Calculated properties

PET-OMat-S (machine-learned potential) run on tetragonal SnGe3 in P-4m2, tetragonal, +2% [110] uniaxial strain finished: average volume per atom = 27.2 Å^3/atom
SevenNet-0 (machine-learned potential) run on alpha-Zn3P2 in P42/nmc finished: formation energy per atom = -0.21 eV atom⁻¹ [experimental value: formation enthalpy = -165.3 kJ/mol (298 K)]
PBEsol run on orthorhombic CrTaO4 in Pmn21, orthorhombic (remark: doubtful: the gap is so narrow that the bands may be crossed or inverted) finished: computed band-gap energy = 0.09 eV [experimental value: CrTaO4 (alloy, P42/mnm): band gap = 2.82 eV (UV-vis diffuse reflectance)]
PET-OMat-S (machine-learned potential) run on orthorhombic Al2PAs in Pmn21, orthorhombic finished: average volume per atom = 22.1 Å^3/atom
MACE-MPA-0 (machine-learned potential) run on beta-Fe2PO5 in I41/amd, tetragonal, +0.8% [001] uniaxial strain finished: strain-induced change in total energy = 0.326 meV per atom, uniaxial stress (+ tensile, − compressive) = 1.125 GPa
PBE+D3(BJ) run on trigonal InAlB2N4 in P3m1, trigonal, lattice parameters set to GaAlB2N4 values finished: average nearest-neighbour interatomic distance = 1.786 angstrom, avg. NN distance at the In site (3 neighbors) = 2.409 angstrom
PBE run on CoCuAl2 in R3m finished: average volume per atom = 13.5 Å^3/atom
r²SCAN run on TaRu3 in Pm-3m, +0.5% uniaxial strain along [110] (remark: doubtful: the k-mesh, or the interpolation on it, may be too coarse) finished: strain-induced change in total energy = 0.356 meV per atom, uniaxial stress (+ tensile, − compressive) = 1.748 GPa
PBEsol run on orthorhombic Cd2ZnO3 in Immm, orthorhombic (remark: doubtful: it includes the strain energy of another functional's geometry) finished: formation energy per atom = -1.24 eV atom⁻¹
PBEsol run on Mo7Ru in Im-3m finished: formation energy per atom = 0.07 eV atom⁻¹
PET-OMAD-S (machine-learned potential) run on NaF in Fm-3m, on the lattice of AgF finished: incompressibility = 24 GPa [experimental value: unstrained NaF (villiaumite, Fm-3m): bulk modulus = 46.4 GPa (static compression)]
PBEsol run on CaAgPO4 in Cmcm finished: length of lattice vector a = 5.639 angstrom, cell parameter along the b axis = 9.132 angstrom, lattice constant c = 6.899 angstrom, density = 4.542 g cm⁻³, average nearest-neighbour interatomic distance = 1.765 angstrom